Simulation summary

With r2SCAN, we obtain for monoclinic La₂Zn₃Ag₅ (C2) a lattice constant a of 11.05 Å, a b of 6.647 Å, a lattice parameter c of 5.831 Å, a mass density of 7.860 g/cm³, an average distance from each atom to its closest neighbor of 2.727 Å and a β (conventional cell) of 90.33 °.
Calculations on Ta₂AlC MAX phase (under 10 GPa pressure) with HSE12s+SOC yield an average DOS within approximately ±0.2 eV of the Fermi level of 0.285 states/eV per atom.
With HSE12s, we obtain for tetragonal Pt₅CuP (P4/mmm) an average DOS within approximately ±0.2 eV of the Fermi level of 0.508 states/eV per atom.
Calculations on Mn6GaSn (P4/mmm) with PBEsol+DMFT (remark: not the ground state) yield a largest paramagnetic-state d-shell local moment at long times of 2.692 μB and a largest unscreened (instantaneous) d-shell local moment of 3.078 μB.
Calculations on monoclinic Hf₂Zr₂Se₇Te (Pm) (uniaxially strained by +0.75% along [100]) with r²SCAN+D3(BJ) yield an elastic strain energy of 0.463 meV/atom and an axial stress under uniaxial loading (tensile positive) of 0.805 GPa.
Calculations on monoclinic C₁₀H₄Bi₂S₂ (P2₁/c) with r²SCAN+D3(BJ) yield a V/N of 14.2 Å^3/atom.
Calculations on low quartz (SiO₂) ([0001]–[11-20] shear strain: +3%) with HSE06 yield a calculated Eg^dir of 7.993 eV, a directionally averaged hole effective mass (harmonic mean) of 2.767 m₀, an elastic strain energy of 1.940 meV/atom and a shear stress of 1.602 GPa. In the lab, unstrained SiO2 (P42/mnm) shows an optical gap of 8.75 eV (single crystal, 290 K, optical absorption threshold).
With PBEsol, we obtain for monoclinic Mg₂HgZnTe₄ (Cm) a formation energy from the elements of -0.53 eV per atom.